Simulation summary

According to HSE06 hybrid DFT, BeCu2S4Si (I-42m, tetragonal) has a calculated minimum direct band gap of 2.90 eV, a mass density of 3.61 g cm⁻³ and a formation energy with respect to competing phases of 39 meV atom⁻¹.
At the HSE06 hybrid DFT level, Ag2BInSe4 (I-4, tetragonal) shows a calculated minimum direct band gap of 1.64 eV and a calculated energy gap including spin-orbit interaction of 1.51 eV.
At the HSE06 hybrid DFT level, O6SbTiTl (P312, trigonal) shows a calculated minimum direct band gap of 3.21 eV.
At the HSE06 hybrid DFT level, Hg3In2Te6 (C2) shows a calculated minimum direct band gap of 1.00 eV and a calculated energy gap including spin-orbit interaction of 0.72 eV. When Hg3In2Te6 (defect zincblende, F-43m) is measured, the band gap is 0.73 eV (single crystal, direct). When Hg3In2Te6 (phase not stated) is measured, the band gap is 0.78 eV (100 K).
At the HSE06 hybrid DFT level, O4PbSr2 (Pbam, orthorhombic) shows a calculated minimum direct band gap of 2.83 eV. In the lab, O4PbSr2 (Pbam) shows an optical gap of 1.75 eV (roughly, at room temperature, by diffuse reflectance, on a powder).
At the HSE06 hybrid DFT level, AgGaS5Zn3 (P1, triclinic) shows a calculated minimum direct band gap of 2.91 eV.
According to HSE06 hybrid DFT, Ag3LiO6Pt2 (C2/m, monoclinic) has a calculated minimum direct band gap of 2.72 eV, a calculated energy gap including spin-orbit interaction of 2.35 eV, a mass density of 8.98 g cm⁻³ and a formation energy with respect to competing phases of -67 meV atom⁻¹.
At the HSE06 hybrid DFT level, CdMg2S2Se (Cmc21, orthorhombic) shows a calculated minimum direct band gap of 3.39 eV.
At the HSE06 hybrid DFT level, CaIrO3-type MgO3Si shows a calculated minimum direct band gap of 7.06 eV. Experiment gives MgO3Si (enstatite, Pbca) a band gap of 8.8 eV (300 K, normal-incidence specular reflectance).
At the HSE06 hybrid DFT level, KPd2Se3 (P-3m1, trigonal) shows a calculated minimum direct band gap of 1.30 eV and a calculated energy gap including spin-orbit interaction of 1.14 eV.
At the HSE06 hybrid DFT level, ClF3Ge (Cmc21, orthorhombic) shows a calculated minimum direct band gap of 6.36 eV and a calculated energy gap including spin-orbit interaction of 6.32 eV.
According to HSE06 hybrid DFT, Al4SbAs3 (P-43m) has a calculated minimum direct band gap of 1.36 eV.
At the r2SCAN+U level, GaCrSbO6 (P42nm) shows a calculated minimum direct band gap of 0.95 eV.
According to HSE06 hybrid DFT, CdGaSbS (R3m) has a calculated minimum direct band gap of 0.91 eV and a calculated energy gap including spin-orbit interaction of 0.69 eV.
At the B3LYP level, Cu2GeO3 (Cc, monoclinic) shows a calculated minimum direct band gap of 2.04 eV, a mass density of 5.10 g cm⁻³ and a formation energy with respect to competing phases of 116 meV atom⁻¹.
According to HSE06 hybrid DFT, cubic perovskite BaO3Sn has a calculated minimum direct band gap of 3.08 eV. When it is measured, the smallest direct gap is 3.1 eV (cubic perovskite, single crystal, optical transmission).